| formula | symmetry | system | experimental value | method | remark | average volume per atom [Å³ per atom] |
|---|---|---|---|---|---|---|
| Nb8Re | #139 | - | - | MACE-MPA-0 (machine-learned potential) | - | 17.7 |
| ordered BeS0.5Te0.5 | #122 | - | - | MACE-MPA-0 (machine-learned potential) | - | 18.8 |
| BaZn3Si | #129 | - | - | DFT (PBEsol) | - | 20.4 |
| Li3AgI4 | #25 | - | - | DFT (PBEsol) | - | 32.1 |
| ScAg2O4 | #88 | +2% biaxial strain in the (001) plane | - | PET-OMat-S (machine-learned potential) | - | 12.1 |
| Cu4In2Al2S6TeSe | #1 | at 1 GPa | - | hybrid DFT (HSE06) | - | 21.2 |
| Pb2HgSeTe2 | #139 | - | - | PET-OMat-S (machine-learned potential) | - | 32.7 |
| ordered Mg0.25Zn0.75Se | #12 | - | - | DFT (PBEsol) | - | 19.0 |
| CoAgNi5 | R3m | - | - | DFT (PBEsol) | - | 11.4 |
| La3NiN3 | #123 | - | - | vdW-DF-C09 | - | 17.2 |
| C10H2I2O2S2 | #15 | - | - | rVV10 | - | 15.6 |
| MgIr2N6 | #65 | - | - | MACE-MPA-0 (machine-learned potential) | - | 11.5 |
| RhSn | #62 | -1.2% biaxial strain in the (100) plane | unstrained RhSn (P213): volume = 16.90 Å³/atom (diffraction) | SevenNet-l3i5 (machine-learned potential) | doubtful: it relaxed to a cell whose proportions differ from the given one's by over 8% | 18.9 |
| V3Cr5 | P4/mmm | +1% biaxial strain in the (110) plane | - | DFT (PBEsol) | - | 11.9 |
| La4IrSeS2 | P2/m | -2.4% uniaxial strain along [001] | - | DFT (r2SCAN) | - | 26.7 |
| BaSrAg2Te2F2 | #99 | - | - | DFT (LDA) | - | 22.0 |
| Au2Sn | Fm-3m | - | - | DFT (r2SCAN) | - | 22.2 |
| Pd3SeS3Te2 | #156 | - | - | rev-vdW-DF2 | - | 19.8 |
| RhAl3 | #194 | - | - | PET-MAD-S 1.6 (machine-learned potential) | - | 15.2 |
| Cr2Ga2Se5 | P-3m1 | - | - | r²SCAN+rVV10 | - | 22.4 |
| In4Ga2P5As | #156 | +4.5% uniaxial strain along [1-100] | - | DFT (r2SCAN) | - | 24.9 |
| ZrMoS2Te2 | #156 | - | - | rev-vdW-DF2 | - | 23.5 |
| Mo8Co | #139 | - | - | PET-OMat-S (machine-learned potential) | - | 15.3 |
| ZrSi3S8 | P2/m | - | - | rVV10 | - | 19.8 |
| InAl3PAs3 | Pmm2 | -1.6% uniaxial strain along [001] | - | MACE-MPA-0+D3(BJ) (machine-learned potential) | - | 23.2 |
| Sr3Mg2P4 | #12 | - | - | DFT (r2SCAN) | - | 24.5 |
| NbW4 | #87 | - | - | PET-OMat-S (machine-learned potential) | - | 16.5 |
| In2Ga5PSb6 | R3m | - | - | CHGNet 0.3.0+D3(BJ) (machine-learned potential) | doubtful: it relaxed to a cell whose proportions differ from the given one's by over 8% | 28.3 |
| Y2PtZn | #123 | - | - | r²SCAN-L | - | 21.9 |
| AuAlS2 | I-42d | - | - | DFT (PBEsol) | - | 20.4 |
| Sc8C2N2Se3S | #12 | - | - | DFT (r2SCAN) | - | 15.6 |
| Cs2CaZn2S4 | #12 | - | - | DFT (r2SCAN) | - | 26.7 |